Computed values

[r2SCAN] tetragonal Al4 Cu2 Ni1 Pt1 (No. 123): atomic volume = 13.0 Å^3/atom
[BLYP] trigonal Cd2 Hg1 Mg3 Se6 (No. 156): atomic volume = 30.0 Å^3/atom
[r2SCAN] Y5La3Sb8 (R-3m): atomic volume = 31.9 Å^3/atom
[r2SCAN] rhombohedral C1 Y5 (No. 166): atomic volume = 28.4 Å^3/atom
[r2SCAN] monoclinic Co2 Ni2 Pt5 Ru1 (No. 10) (remark: doubtful): atomic volume = 13.5 Å^3/atom
[r2SCAN] Magnéli phase V₉O₁₇: atomic volume = 9.9 Å^3/atom [lab value: volume = 9.96 Å³/atom (diffraction)]
[PBEsol] tetragonal Co4 Ga1 (No. 87), spin-polarized, FM: atomic volume = 10.9 Å^3/atom
[r2SCAN] rhombohedral Cd1 Mg1 O4 Zn2 (No. 160), [0001] axis strained uniaxially by +1%: atomic volume = 12.9 Å^3/atom